DFT results

DFT-r2SCAN run on tetragonal rutile SnO2 finished: volume = 12.1 Å3/atom [experiment: volume 11.97 Å³/atom (diffraction)]
DFT-PBEsol run on NbGe2Sb (space group R3m) finished: volume = 20.1 Å3/atom
DFT-PBE run on Ta2AlGe (space group Immm), on the lattice of Ta2SiGe finished: near-Fermi-level density of states (DOS, window half-width ≈ 0.2 eV) = 0.449 states/eV per atom, mean carrier speed at the Fermi energy = 5.783 10⁵ m/s
DFT (LDA) run on W2CSi (space group R-3m) finished: E_form = 0.03 eV/atom
DFT-PBE run on trigonal ScLaO3 (space group P3m1) (remark: doubtful: it includes the strain energy of another functional's geometry) finished: E_form = -3.30 eV/atom
MACE-MPA-0 (machine-learned potential) run on orthorhombic Al4TaW (space group Imma) finished: Hill-averaged shear modulus GH = 53.14 GPa, Young's modulus (Voigt–Reuss–Hill average) = 143.4 GPa, ν (Hill average) = 0.350, longitudinal sound speed in the polycrystalline material = 5.216 km/s, polycrystalline shear wave velocity = 2.508 km/s, Debye temperature derived from elastic moduli = 336.8 K
PET-MAD-S 1.6 (machine-learned potential) run on Si2Bi2O (space group I4/mmm), at 3 GPa finished: volume = 28.8 Å3/atom
RPBE run on hexagonal AlPtBa (space group P-6m2) (remark: doubtful) finished: mean carrier speed at the Fermi energy = 3.707 10⁵ m/s
DFT-PBE run on ordered Hf0.5Zr0.5Se2, sheet, +2.4% in-plane uniaxial strain perpendicular to the shortest lattice vector finished: electron affinity = 5.05 eV
DFT-PBEsol run on ZrNb3 (space group Cmmm), -1.2% biaxial strain in the (001) plane finished: volume = 18.4 Å3/atom
DFT-PBEsol run on VCoSi (space group F-43m) (remark: without LO-TO splitting) finished: ω_max(Γ) = 373 cm⁻¹
mBJ run on tetragonal ordered GaP0.8Sb0.2 (space group I-4), fixed In5P4Sb cell finished: theoretical band-gap energy = 0.71 eV